Calculated properties

[r2SCAN] SrMg₆Cu₆ intermetallic (Immm): V/N = 17.2 A^3/atom
[r²SCAN+rVV10] (NH₄)₂Mg₃(HPO₄)₄·8H₂O (P1̄): V/N = 8.3 A^3/atom [experimental value: volume 8.54 Å³/atom (diffraction)]
[r2SCAN] Fe₃Si (triiron silicide) (Pm3̄n): V/N = 11.6 A^3/atom [experimental value: Fe3Si (Fm-3m): volume 11.34 Å³/atom (diffraction)]
[r2SCAN] Y3Mg3Ag2 (P-62m): V/N = 25.5 A^3/atom